First-principles data

| Formula | Space group | Case | Functional | Remark | Result | lab value |
|---|---|---|---|---|---|---|
| Ti$_3$Zn$_2$O | - | (001)-cut slab, about 8 Å thick (on the ordered crystal's own axes), with Hf for the outermost Ti | r²SCAN | doubtful | work function 3.6 eV | - |
| tetragonal MgAs$_2$ | I4$_1$22 | Li-on-Mg substitution (LiMg), 1 in 16 | r²SCAN | - | substitution energy 1.0 eV | - |
| monoclinic Mg$_2$Zn$_2$STe$_3$ | Pm | neutral Te vacancy defect (VTe) (site 2 of 3), 32-atom cell, from the pure elements | DFT-LDA | doubtful: it includes the strain energy of another functional's geometry | formation energy 3.2 eV | - |
| SnGeSe4 | P2/m | - | rev-vdW-DF2 | - | density of states within about 0.2 eV of the Fermi level 0.226 states/eV per atom | - |
| Rb2PdF6 | Fm-3m | (111) surface, 19.8 Å film | BEEF-vdW | doubtful: it includes the strain energy of another functional's geometry | surface energy 0.2 J/m² | - |
| B2 RhIn | - | - | SG4 | - | density of states within about 0.4 eV of the Fermi level 0.504 states/eV per atom | - |
| rhombohedral Li$_2$OsCl$_6$ | R$\bar{3}$ | 2D sheet, 1 layer | rVV10 | - | formation energy -1.2 eV per atom | - |
| rhombohedral La$_2$CoRhO$_6$(11$\bar{2}$0) surface | R$\bar{3}$ | 5.6 Å film | HSE | doubtful: it includes the strain energy of another functional's geometry | surface energy 1.0 J/m² | - |
| rhombohedral ordered ZnS$_{0.125}$Te$_{0.875}$ | R3m | neutral Te vacancy defect (VTe) (site 5 of 7), 48-atom cell, from the pure elements | r²SCAN+D3(BJ)-ATM | doubtful: it includes the strain energy of another functional's geometry | formation energy 3.9 eV | - |
| hexagonal MoNi$_5$(10$\bar{1}$0) surface | P$\bar{6}$2m | 15.1 Å film | EAM (force field) | - | surface energy 1.8 J/m² | - |
| monoclinic Rb$_2$BaCd$_2$Se$_3$S | Cm | - | r²SCAN | doubtful: the cell and its end members may not have kept one structure | energy of mixing from Rb2BaCd2Se4 and Rb2BaCd2S4 in the C2/m structure 7.406 meV/atom | - |
| tetragonal Re$_2$Al | I4/mmm | - | SOGGA | - | calculated band gap 0.0 eV | - |
| tetragonal BaSr$_4$Ca$_4$ | I4/mmm | neutral Ba-on-Ca antisite defect (BaCa), 27-atom cell | r²SCAN | - | mean outward shift of the defect site's first shell of neighbours 0.053 Å; largest shift of a host atom 0.068 Å | - |
| trigonal ThCs2I6(10-10) surface | P-3m1 | 14.5 Å film | HISS+SOC | - | calculated smallest direct gap 4.281 eV | - |
| rhombohedral ordered HfAs$_{0.5}$P$_{0.5}$(11$\bar{2}$0) surface | R3m | 5.5 Å film | mBEEF | - | density of states within about 0.2 eV of the Fermi level 0.423 states/eV per atom | - |
| monoclinic SrMoO$_4$(001) surface | P2$_1$/c | 10.5 Å film | HISS | - | calculated smallest direct gap 6.458 eV | - |
| hexagonal Ag$_3$Zn$_3$Al | P6$_3$/m | neutral Al-on-Zn antisite defect (AlZn), 28-atom cell | N12 | - | density of states within about 0.4 eV of the Fermi level 0.249 states/eV per atom | - |
| Mg6Pt5Ag | P2/m | - | GGA-PBEsol | - | bulk modulus 124 GPa | - |
| Zr2MoSi2 | P4/mbm | - | OFR2 | - | formation energy -0.8 eV per atom | - |
| D019 TiAl$_3$ | - | neutral Ti vacancy defect (VTi), 48-atom cell | MVS | - | density of states within about 0.4 eV of the Fermi level 0.438 states/eV per atom | - |
| cubic MoMnFeAl(110) surface | F$\bar{4}$3m | 8.2 Å film | rev-vdW-DF2 | - | density of states within about 0.2 eV of the Fermi level 0.838 states/eV per atom; spin polarisation near the Fermi level -33.14 %; largest spin moment on one atom 2.564 μB | - |
| orthorhombic CuGaO$_2$ | Pna2$_1$ | - | sX-LDA | - | calculated widest gap near the Fermi level 1.776 eV; calculated gap between filled and empty levels 1.776 eV | band gap 1.47 eV (powder, diffuse reflectance absorption edge) |
| Rb2NaNiF6 | Fm-3m | - | HSE | - | net magnetic moment 0.1 μB per atom | - |
| ScIrO4 | P21/c | Co substituting for Ir, 1 in 8 | GGA-PBEsol | doubtful: the cells may be in different spin or electronic states, so their differences needn't come from the stated change | substitution energy -0.1 eV | - |